First-principles data

monoclinic HfO<sub>2</sub> by HSE06 => calculated direct band gap 5.742 eV [experiment: smallest direct gap 5.61 eV (monoclinic, powder, 300 K, diffuse reflectance)]
trigonal Al<sub>3</sub>PBiSb (P3m1) by PET-OMAD-S (machine-learned potential) (remark: without LO-TO splitting) => highest optical phonon frequency at Γ 419 cm-1